Simulation summary

crystal	symmetry	system	method	remark	result	expt.
Ge2HfZrO6	P4/mmm	-	PBE	doubtful	me* 0.29 m_e	-
Y2Ga3N5 (yttrium gallium nitride)	I4/mmm	-	r²SCAN	without LO-TO splitting	highest Γ-point phonon frequency 807 1/cm	-
InGa2Al2As5 (indium gallium aluminum arsenide)	Cm	under biaxial strain of -1% in the (001) plane	r²SCAN	-	me* 0.09 m_e	-
ScGaN2	P3m1	+4.5% biaxial strain in the (11-20) plane	SCAN	doubtful	harmonic average of the effective mass of holes over crystal directions 0.856 m_e	-
Ge4SSe2Te	Pm	-	HSE06@PBE	-	calculated Eg 0.9 eV	-
Fe2CoPd2Ni	Amm2	+3% uniaxial strain along [010]	PET-OMat-S (machine-learned potential)	-	ΔE vs. the undeformed cell 3.632 meV/atom; uniaxial normal stress (compression negative) 3.098 GPa	-
NiSnTa2O8	C2/m	-	PBE	doubtful	harmonic average of the effective mass of holes over crystal directions 6.957 m_e	-
RuFe2Pd intermetallic	P4/mmm	under uniaxial strain of -2.4% in the [100] direction	PBEsol	doubtful	D(E) averaged from about 0.4 eV below to about 0.4 eV above EF 1.274 states/eV per atom; maximum local spin moment 2.814 μB; ΔE vs. the undeformed cell 2.068 meV/atom; uniaxial normal stress (compression negative) -2.076 GPa	-
Ta6Co8Zn15 intermetallic	Fm-3m	-	PBE	-	maximum local spin moment 0.000 μB	-
Hf2TiTe6 (hafnium titanium telluride)	P-3m1	-	r²SCAN	doubtful: it includes the strain energy of another functional's geometry	E_f -0.9 eV atom⁻¹	-
TlAlSb2 (thallium aluminum antimonide)	P-4m2	-	PBEsol	without LO-TO splitting	highest Γ-point phonon frequency 294 1/cm	-
rock-salt ScN	Fm-3m	-	PBE	-	mass density 4.246 g/cm3; average distance from each atom to its closest neighbor 2.259 angstrom; lattice constant a 4.518 angstrom; average N-site bond length (6 nearest neighbors) 2.259 angstrom	density 4.21 g/cm³ (cubic, theoretical (fully dense) density), a = 4.501 Å (rock-salt, relaxed)
HfC	Fm-3m	on the lattice of TaC	PBEsol	-	B0 390 GPa	unstrained HfC (Fm-3m): bulk modulus 241 GPa (298 K)
Tb2Fe15Ga2C3	R-3m	-	PBE	-	lattice constant a 8.669 angstrom; lattice constant c 12.57 angstrom	-
Hf3Mo3C2N4	P3m1	-0.75% biaxial strain in the (11-20) plane	LDA	-	volume per atom 11 A^3/atom	-
ScRuNi2O6	R3	-	PBE	not the ground state	mass density 5.665 g/cm3; lattice constant a 5.095 angstrom	-
ordered Hf0.5Ti0.5O2	Pmc2_1	under biaxial strain of +1.5% in the (100) plane	r2SCAN+D3(BJ)-ATM	-	me* 1.59 m_e	-
Mn4Pd2AlBi intermetallic	Cm	-	PBE	not the ground state	D(E) averaged from about 0.2 eV below to about 0.2 eV above EF 0.858 states/eV per atom; spin polarization near the Fermi level -45.39 %; maximum local spin moment 3.447 μB	-
pyrite-type PdSb2	-	under uniaxial strain of -2% in the [110] direction	CHGNet 0.3.0 (machine-learned potential)	-	ΔE vs. the undeformed cell 0.488 meV/atom; uniaxial normal stress (compression negative) -0.339 GPa	-
CaPbF4	R-3m	-	r²SCAN	-	calculated Eg^dir 5.408 eV	-
PdNiGe	P3m1	-	MACE-MPA-0 (machine-learned potential)	-	shear modulus (VRH average) 24.52 GPa; aggregate Young's modulus Y (VRH) 69.08 GPa; elastic stiffness c11 208.0 GPa; elastic stiffness c12 153.5 GPa; elastic stiffness c13 109.9 GPa; elastic stiffness c33 110.9 GPa	-
Th2Pd intermetallic	I4/mcm	-	r²SCAN	-	lowest Γ-point phonon frequency excluding acoustic modes (imaginary reported as negative) 60.46 1/cm	-
IrS2 (iridium sulfide)	Pa-3	-	PBE+D3(BJ)	-	mass density 9.250 g/cm3; average distance from each atom to its closest neighbor 2.347 angstrom; lattice constant a 5.688 angstrom; minimum Ir–neighbor distance d_min 2.347 angstrom	IrS2 (Pnma): density 8.43 g/cm³ (298 K)
InSb3Te6	-	sheet	HSE06	doubtful	VBM depth below vacuum 5.4 eV	-
HfSiC2	Pmm2	-	LDA	-	D(E) averaged from about 0.2 eV below to about 0.2 eV above EF 0.361 states/eV per atom; average electron speed at the Fermi level 6.137 10⁵ m/s	-
CrPS3	C2/m	-	rVV10	-	net magnetization 0.6 μ_B/atom	-
Sr2MnGa2O6 (strontium manganese gallium oxide)	Cmce	-	PBE+U	-	volume per atom 16 A^3/atom	-
Hf3TiS8	I-42m	-	PBE	doubtful	me* 4.63 m_e	-
Ga5AlN6 (gallium aluminum nitride)	P31m	-	LDA	-	calculated Eg 2.1 eV	-
ordered W0.5Mo0.5O3	Amm2	under an applied pressure of 3 GPa	vdW-DF2	-	me* 0.44 m_e	-
W4Mo3 intermetallic	Fmmm	-	PET-OMat-S (machine-learned potential)	-	volume per atom 16 A^3/atom	-
AlP (aluminum phosphide)	Pa-3	-	HSE06	-	calculated Eg^dir 1.790 eV	AlP (F-43m): smallest direct gap 3.62 eV (experimental value from Madelung's handbook)